Calculations on Au2Lu (space group P6/mmm, no. 191) (ε = +3.6% along [0001], all other strain components zero) with PBEsol yield a wavenumber of the lowest-lying optical phonon at the Brillouin zone centre (negative if imaginary) of 45.29 1/cm. Calculations on In3Ti2 (space group P4/m, no. 83) with MACE-MPA-0 (machine-learned potential) yield a wavenumber of the lowest-lying optical phonon at the Brillouin zone centre (negative if imaginary) of 85.74 1/cm. Calculations on Mg2HgS2Te (space group Imm2) with MACE-MPA-0 (machine-learned potential) yield a wavenumber of the lowest-lying optical phonon at the Brillouin zone centre (negative if imaginary) of 46.77 1/cm. Calculations on H2KO3PS (space group Cm, no. 8) (+2% isotropic strain within the (001) plane) with PBEsol yield a wavenumber of the lowest-lying optical phonon at the Brillouin zone centre (negative if imaginary) of 72.83 1/cm, an orientationally averaged electronic relative permittivity εr,∞ of 2.752 and a n∞ (orientational average) of 1.659. With EAM (force field), we obtain for Co5MoTi6 (space group Immm, no. 71) a wavenumber of the lowest-lying optical phonon at the Brillouin zone centre (negative if imaginary) of 44.22 1/cm. Calculations on CuIrNbW (space group Pmm2, no. 25) with PET-OMat-S (machine-learned potential) yield a wavenumber of the lowest-lying optical phonon at the Brillouin zone centre (negative if imaginary) of 80.82 1/cm. With rigid-ion Morse (force field), we obtain for Ge2O6Sn (space group P-31m, no. 162) a wavenumber of the lowest-lying optical phonon at the Brillouin zone centre (negative if imaginary) of 188.2 1/cm. With SevenNet-0 (machine-learned potential), we obtain for As4La2MnRu3 (space group P-4m2, no. 115) a wavenumber of the lowest-lying optical phonon at the Brillouin zone centre (negative if imaginary) of 35.67 1/cm. With r²SCAN+D3(BJ), we obtain for SeF6 (space group Im-3m) (at 6 GPa) a wavenumber of the lowest-lying optical phonon at the Brillouin zone centre (negative if imaginary) of -104.5 1/cm. With MACE-MPA-0 (machine-learned potential), we obtain for BaHfO8Sb2 (space group C2/m, no. 12) a wavenumber of the lowest-lying optical phonon at the Brillouin zone centre (negative if imaginary) of -40.67 1/cm. Calculations on C20H14N2O8 (space group P-1, no. 2) (P = 8 GPa) with r²SCAN+D3(BJ) yield a wavenumber of the lowest-lying optical phonon at the Brillouin zone centre (negative if imaginary) of 53.68 1/cm. With PBEsol, we obtain for AlGaN2 (space group P3m1) (-2.4% uniaxial strain along [0001]) a wavenumber of the lowest-lying optical phonon at the Brillouin zone centre (negative if imaginary) of 184.3 1/cm, an orientationally averaged electronic relative permittivity εr,∞ of 5.081, a n∞ (orientational average) of 2.254 and a refractive index difference ne − no of 0.021. Experimentally, Al0.5Ga0.5N (alloy, P63mc) has an electronic permittivity of 4.4 (film, in the basal plane, infrared ellipsometry). Calculations on HfO6TaZr (space group I4mm, no. 107) with MACE-MPA-0 (machine-learned potential) yield a wavenumber of the lowest-lying optical phonon at the Brillouin zone centre (negative if imaginary) of 59.63 1/cm. Calculations on MgSe4V2 (space group C2/m, no. 12) with PET-OMat-S (machine-learned potential) yield a wavenumber of the lowest-lying optical phonon at the Brillouin zone centre (negative if imaginary) of 100.3 1/cm. Calculations on BaSe3Ti (space group P4mm, no. 99) with MACE-MPA-0 (machine-learned potential) yield a wavenumber of the lowest-lying optical phonon at the Brillouin zone centre (negative if imaginary) of -42.72 1/cm. With PBEsol, we obtain for NiSi3Ti (space group Cmmm, no. 65) a wavenumber of the lowest-lying optical phonon at the Brillouin zone centre (negative if imaginary) of 77.24 1/cm. Calculations on AlNY3 (space group Pm-3m, no. 221) with r²SCAN yield a wavenumber of the lowest-lying optical phonon at the Brillouin zone centre (negative if imaginary) of 143.0 1/cm. Calculations on Si (space group C2/m, no. 12) (+1.2% isotropic strain within the (010) plane) with LDA yield a wavenumber of the lowest-lying optical phonon at the Brillouin zone centre (negative if imaginary) of 83.92 1/cm. Calculations on NbRhCoCu (space group F-43m) with HSE06 yield a wavenumber of the lowest-lying optical phonon at the Brillouin zone centre (negative if imaginary) of 195.2 1/cm. With PET-MAD-S 1.6 (machine-learned potential), we obtain for ordered MgSn0.75Ge0.25As2 (space group P1, no. 1) a wavenumber of the lowest-lying optical phonon at the Brillouin zone centre (negative if imaginary) of 49.69 1/cm. With MACE-MPA-0 (machine-learned potential), we obtain for Al6CaMn (space group P4/mmm, no. 123) (remark: doubtful: it relaxed to a cell whose proportions differ from the given one's by over 8%) a wavenumber of the lowest-lying optical phonon at the Brillouin zone centre (negative if imaginary) of 118.7 1/cm. Calculations on ordered MgGe0.5Si0.5N2 (space group I-42m, no. 121) with PET-OMat-S (machine-learned potential) yield a wavenumber of the lowest-lying optical phonon at the Brillouin zone centre (negative if imaginary) of 241.2 1/cm. With HSE06, we obtain for HfInSc2 (space group P4/mmm, no. 123) a wavenumber of the lowest-lying optical phonon at the Brillouin zone centre (negative if imaginary) of 97.58 1/cm. Calculations on ordered In0.5Ga0.5Sb (space group P3m1, no. 156) with r²SCAN yield a wavenumber of the lowest-lying optical phonon at the Brillouin zone centre (negative if imaginary) of 33.00 1/cm. Calculations on AsGaS4 (space group I-4, no. 82) with HISS+SOC yield a wavenumber of the lowest-lying optical phonon at the Brillouin zone centre (negative if imaginary) of 94.07 1/cm. Calculations on ClCs2I3Mg (space group Immm, no. 71) with PBEsol yield a wavenumber of the lowest-lying optical phonon at the Brillouin zone centre (negative if imaginary) of 24.55 1/cm. Calculations on MgTiP2O8 (space group C2/m) with MACE-MPA-0 (machine-learned potential) yield a wavenumber of the lowest-lying optical phonon at the Brillouin zone centre (negative if imaginary) of 101.8 1/cm. With LDA, we obtain for Al2U (space group Fd-3m, no. 227) (remark: doubtful) a wavenumber of the lowest-lying optical phonon at the Brillouin zone centre (negative if imaginary) of 27.81 1/cm. With LDA, we obtain for CoFePt2 (space group Imm2, no. 44) a wavenumber of the lowest-lying optical phonon at the Brillouin zone centre (negative if imaginary) of -66.55 1/cm. Calculations on AsNa3S4 (space group Pmn21, no. 31) with PET-MAD-S 1.6 (machine-learned potential) yield a wavenumber of the lowest-lying optical phonon at the Brillouin zone centre (negative if imaginary) of 24.92 1/cm. Calculations on Ag3Cu2Sc3 (space group P-62m, no. 189) with SevenNet-l3i5 (machine-learned potential) yield a wavenumber of the lowest-lying optical phonon at the Brillouin zone centre (negative if imaginary) of 60.58 1/cm. With PBEsol, we obtain for Mn3Nb2Pd (space group P63/mmc, no. 194) a wavenumber of the lowest-lying optical phonon at the Brillouin zone centre (negative if imaginary) of 78.78 1/cm.